Computed values

Compound; Symmetry; System; Functional; Remark; Isotropic aggregate V_P [km s⁻¹]; Transverse wave speed c_T in a polycrystalline solid [km s⁻¹]; θ_D^el [K]; observed
BeCd₃S₄; P4̄3m, #215; -; PET-MAD-S 1.6 (machine-learned potential); -; 4.775; 2.352; 280.4; -
Sr₂UNiO₆; Fm3̄m, #225; -; CHGNet 0.3.0 (machine-learned potential); -; 4.816; 1.940; 270.8; -
Sr₃NiO₄; Pm3̄m, #221; -; MACE-MPA-0 (machine-learned potential); not the ground state; 5.786; 3.499; 458.2; -
NaBaPbNbO₆; F4̄3m, #216; -; MACE-MPA-0 (machine-learned potential); -; 5.813; 3.142; 425.4; -
V₅MnFe₄; P4/mmm, #123; -; r²SCAN; doubtful; 5.982; 3.821; 532.0; -
Cu₃BiS₄; P4̄3m, #215; -; MACE-MPA-0 (machine-learned potential); -; 3.735; 1.498; 184.6; -
L12 PdCu3; Pm-3m; -; EAM (force field); -; 4.123; 1.802; 259.9; PdCu3 (disordered fcc (A1), Fm-3m): Debye temperature 323 K (calorimetric)
CrRu2Pt6; C2/m; -; PBEsol; not the ground state; 4.802; 2.389; 328.7; -
TiRuRhTl; F4̄3m, #216; -; PET-OMat-S (machine-learned potential); -; 4.799; 2.430; 320.4; -
Ag₇Ge; Fm3̄m, #225; -; PET-OMAD-S (machine-learned potential); -; 3.795; 1.667; 219.1; -
L21 TiRu₂Al; -; -; SevenNet-0 (machine-learned potential); -; 5.853; 2.647; 366.7; -
Sn₃GeSi₂; C222₁, #20; -; PET-OMat-S (machine-learned potential); -; 4.426; 2.642; 284.4; -
rock-salt neptunium mononitride; -; -; r²SCAN; doubtful; 4.200; 1.902; 257.7; -
Ba₂CaMnO₆; Fm3̄m, #225; -; CHGNet 0.3.0 (machine-learned potential); -; 5.327; 2.691; 363.6; -
rock-salt GaN; Fm-3m; -; PET-MAD-S 1.6 (machine-learned potential); -; 7.829; 4.492; 704.2; "GaN (P63mc): longitudinal speed of sound 7.8 km/s (from the single-crystal elastic constants), transverse speed of sound 4.44 km/s (from the single-crystal elastic constants); GaN (wurtzite, P63mc): Debye temperature 600 K"
A15 elemental tantalum; -; -; SevenNet-l3i5 (machine-learned potential); -; 3.770; 1.536; 195.0; "Ta (Im-3m): transverse speed of sound 2.03 km/s, Debye temperature 240 K (low-temperature value); Ta (bcc, Im-3m): longitudinal speed of sound 4100 m/s, or 4.1 km/s"
Zr₄C; Pm3̄m, #221; -; PET-OMat-S (machine-learned potential); -; 5.374; 2.778; 342.9; -
A15 Nb3Sn; Pm-3n; -; PET-MAD-S 1.6 (machine-learned potential); doubtful: the cell is unstable against strain in DFT; 4.864; 2.467; 309.8; Debye temperature 234 K (polycrystal, 98.3% dense, calorimetric, T^3 term of the normal-state heat capacity below 22 K)
Sc₄GeTe₃; Pm3̄m, #221; -; MACE-MPA-0 (machine-learned potential); -; 4.560; 2.651; 301.8; -
CoIr₄Zn; P4/mmm, #123; -; rVV10; -; 4.832; 2.670; 365.7; -
PbO (plumbous oxide); Fm3̄m, #225; -; N12; -; 3.737; 1.902; 244.2; -
FeCo₂S₄; C2/m, #12; -; r²SCAN; doubtful: it relaxed to a cell whose proportions differ from the given one's by over 8%; 5.209; 3.370; 448.4; -
TaCo₄Au; F4̄3m, #216; -; MACE-MPA-0 (machine-learned potential); -; 5.102; 2.527; 361.6; -
CuAg₃; Pm3̄m, #221; -; PET-OMat-S (machine-learned potential); -; 3.625; 1.602; 212.0; -
SrCu; Pm3̄m, #221; -; HSE06; -; 3.192; 1.832; 199.0; -
ZrCoNiCu; Pmmm, #47; with the lattice vectors of TiCoNiCu; PBEsol; -; 6.797; 3.494; 517.1; -
HfRh3B; Pm-3m; -; CHGNet 0.3.0 (machine-learned potential); -; 4.852; 1.863; 260.6; -
PtRh₃Al₄; Im3̄m, #229; with the lattice vectors of PtNi₃Al₄; MACE-MPA-0 (machine-learned potential); -; 6.571; 3.234; 462.2; -
atokite (Pd₃Sn); -; -; WC; -; 4.720; 2.351; 312.6; -
LiPtSn; F-43m; -; MACE-MPA-0 (machine-learned potential); -; 3.055; 1.203; 148.8; -
MoC (molybdenum monocarbide); P6₃/mmc, #194; -; PBEsol; -; 7.288; 3.376; 498.4; MoC (phase not stated): Debye temperature 620 K
SrCaY₄O₈; F4̄3m, #216; -; MACE-MPA-0 (machine-learned potential); -; 6.158; 3.143; 410.1; -